First-principles data

| compound | space group | system | method | remark | result | expt. |
|---|---|---|---|---|---|---|
| Se1 Zn1 | - | +1% biaxial strain in the (111) plane | PBEsol | - | atomic volume 22.6 Å³/atom | unstrained Se1 Zn1 (F-43m): volume 22.76 Å³/atom (diffraction) |
| IrPt | P-6m2 | - | r2SCAN | doubtful | intrinsic resistivity at 300 K 23.0 μΩ·cm | - |
| matlockite-type BaFI | P4/nmm, tetragonal | - | LDA | doubtful | hole effective mass m$_{h}$* harmonically averaged over directions 0.810 m_0 | - |
| cubic Li$_{3}$Sb | - | +1.6% uniaxial strain along [110] | PBE | - | hole effective mass m$_{h}$* harmonically averaged over directions 0.274 m_0 | - |
| As1 Ga1 | - | +2.4% uniaxial strain along [110] | GW (G0W0 from PBE) | - | theoretical E$_{g}$^dir 0.919 eV | unstrained As1 Ga1 (zincblende, F-43m): band gap 1.4 eV |
| C1 Mo1 W1 | I4$_{1}$md, tetragonal | - | PBEsol | - | (ρλ)_ab 11.21 10⁻¹⁶ Ω m²; out-of-plane (c-axis) ρλ product 11.73 10⁻¹⁶ Ω m²; Poisson's ratio ν$_{H}$ in the Hill approximation 0.249; speed of sound (longitudinal, polycrystalline) 6.550 km s⁻¹; polycrystalline transverse sound velocity 3.785 km s⁻¹; Θ$_{D}$ (elastic) 544.5 K | - |
| Al3 In1 P4 | P$\bar{4}$m2, tetragonal | - | PET-OMat-S (machine-learned potential) | - | atomic volume 22.1 Å³/atom | - |
| N1 Ti1 | - | -2.4% uniaxial strain along [110] | PBEsol | - | electronic DOS in a window of about ±0.2 eV centered on the Fermi energy 0.397 states/eV per atom; mean Fermi velocity ⟨v$_{F}$⟩ 7.322 10⁵ m/s; Drude ħω_p (rms average over x, y and z) 7.980 eV; ρ × λ (directional average) 5.932 10⁻¹⁶ Ω m²; E$_{strained}$ − E$_{unstrained}$ 7.964 meV/atom; uniaxial normal stress (compression negative) -11.83 GPa | unstrained N1 Ti1 (Fm-3m): plasma energy 7 eV |
| TaIrCo2 | P4/mmm | - | PBEsol | without LO-TO splitting | highest phonon wavenumber at q = 0 (without LO–TO splitting) 244 cm-1 | - |
| Mg2 N2 Sr1 | P$\bar{3}$m1, trigonal | -0.8% biaxial strain in the (0001) plane | LDA | - | theoretical E$_{g}$^dir 2.079 eV | - |
| CoPtNiAl3 | P4mm | - | PBEsol | - | E$_{form}$ -0.73 eV per atom | - |
| CsCl-type LaZn | - | - | PET-OMat-S (machine-learned potential) | - | atomic volume 26.6 Å³/atom | volume 26.37 Å³/atom (diffraction) |
| C15 Pt$_{2}$La | Fd$\bar{3}$m, cubic | - | r2SCAN | - | atomic volume 20.0 Å³/atom | volume 19.63 Å³/atom (diffraction) |
| PtCoO2 | R-3m | +3% biaxial strain in the (0001) plane | CHGNet 0.3.0 (machine-learned potential) | - | E$_{strained}$ − E$_{unstrained}$ 12.26 meV/atom; ⟨σ$_{∥}$⟩ (tension positive) 5.227 GPa | - |
| CsCl-type AuZn | - | -0.5% uniaxial strain along [111] | r2SCAN | - | electronic DOS in a window of about ±0.2 eV centered on the Fermi energy 0.222 states/eV per atom; mean Fermi velocity ⟨v$_{F}$⟩ 15.91 10⁵ m/s; Drude ħω_p (rms average over x, y and z) 9.751 eV; intraband plasma energy for polarisation parallel to the basal plane 9.728 eV; intraband plasma energy for polarisation parallel to the c axis 9.796 eV; ρ × λ (directional average) 8.124 10⁻¹⁶ Ω m² | - |
| cubic perovskite CsHgF$_{3}$ | - | at 5 GPa | WC | - | theoretical E$_{g}$^dir 3.239 eV | - |
| Ca1 Cu2 Si2 | I4/mmm, tetragonal | - | PET-MAD-S 1.6 (machine-learned potential) | - | atomic volume 16.0 Å³/atom | volume 16.32 Å³/atom (diffraction) |
| chalcopyrite CuGaTe$_{2}$ | - | - | PET-OMAD-S (machine-learned potential) | - | second-order elastic constant C$_{44}$ 30.92 GPa; Poisson's ratio ν$_{H}$ in the Hill approximation 0.316; speed of sound (longitudinal, polycrystalline) 3.724 km s⁻¹; polycrystalline transverse sound velocity 1.933 km s⁻¹; Θ$_{D}$ (elastic) 214.9 K | longitudinal speed of sound 3.98 km/s (roughly, by ultrasonic pulses), transverse speed of sound 2.115 km/s (polycrystal, ultrasonic pulse-echo), Debye temperature 183 K (chalcopyrite) |
| In2 Zn3 | R$\bar{3}$m, rhombohedral | - | PBE | - | atomic volume 21.3 Å³/atom | - |
| Sn1 Sr1 | Cmcm, orthorhombic | - | LDA | doubtful | mean Fermi velocity ⟨v$_{F}$⟩ 3.754 10⁵ m/s | - |
| Ge1 Pt1 Zr1 | F$\bar{4}$3m, cubic | - | PBE0@PBE | - | theoretical E$_{g}$ 2.08 eV | - |
| zinc-blende BeSe | F-43m | at 20 GPa | r2SCAN | - | atomic volume 14.4 Å³/atom | - |
| I1 Sb1 | P6$_{3}$/mmc, hexagonal | - | PBEsol | - | atomic volume 29.5 Å³/atom | - |
| K1 P1 Zn1 | P6$_{3}$/mmc, hexagonal | - | TASK | - | theoretical E$_{g}$^dir 2.616 eV | - |